First-principles data

crystal  symmetry  system  method  remark  result  observed
Cu  Fm-3m  -  PET-OMAD-S (machine-learned potential)  -  atomic volume 11.3 A^3/atom  volume = 11.50 Å³/atom (diffraction)
cubic CdRh₂Al  Fm-3m  -  DFT-HSE06  -  second-order elastic constant C44 78.77 GPa; Poisson's ratio from the Hill-averaged bulk and shear moduli 0.323; longitudinal acoustic velocity (polycrystalline average) 5.378 km/s; isotropic aggregate V_S 2.749 km/s; θ_D^el 374.3 K  -
NbRh3  Pm-3m  -1.5% biaxial strain in the (110) plane  DFT-PBEsol  without LO-TO splitting  highest optical phonon frequency at Γ 245 cm-1  -
hexagonal SrCa₂I₆  P-6  -  DFT (LDA)  -  formation energy from the elements -1.97 eV per atom  -
Pb4SSe2Te  P2/m  -  DFT-PBEsol  -  atomic volume 29.0 A^3/atom  -
Sr2CuSi  R3m  -  DFT-PBEsol  -  wavenumber of the lowest-lying optical phonon at the Brillouin zone centre (negative if imaginary) 78.28 cm-1; phonon-limited in-plane resistivity ρ_ab at 300 K 35.58 uOhm cm; e-ph resistivity at 300 K (I ∥ c) 726.7 uOhm cm; electron-phonon coupling constant λ 0.383; mean free path of electrons at 300 K 4.932 nm  -
trigonal CaScCu₂Pb₂  P-3m1  -  DFT-r2SCAN  -  electronic density of states near the Fermi level (within about 0.2 eV) 0.411 states/eV per atom  -
monoclinic K₂CaIBr₃  Cm  -  DFT-HSE06  -  calculated electronic band gap 4.60 eV  -
Ruddlesden-Popper strontium orthotitanate  -  ε_biax = +1.5% in the (110) plane, all other strains zero  SCAN+rVV10  -  strain energy 5.609 meV/atom; mean in-plane stress (negative in compression) 4.786 GPa  -
tetragonal In₂Ga₂AlN₅  I-4m2  -  DFT (LDA)  doubtful: it includes the strain energy of another functional's geometry  formation energy from the elements -0.70 eV per atom  -
monoclinic Na₃EuBi₂S₆  C2/m  -  DFT-PBEsol  -  wavenumber of the lowest-lying optical phonon at the Brillouin zone centre (negative if imaginary) 56.46 cm-1  -
hexagonal Mg₃RhAl₃Si₂  P-62m  -  DFT-PBEsol  without LO-TO splitting  highest optical phonon frequency at Γ 332 cm-1  -
TiCu2Al  P4mm  -  DFT-HSE06  -  calculated electronic band gap 0.00 eV  -
Cs3K2AgSb2  R-3m  -1.5% biaxial strain in the (0001) plane  DFT-r2SCAN  -  atomic volume 40.8 A^3/atom  -
hexagonal AgCuAl₂O₄  P-6m2  -  DFT-HSE06  -  calculated electronic band gap 2.48 eV  -
orthorhombic BaZn₂AlGe  Fmm2  -  HISS  -  calculated electronic band gap 0.00 eV  -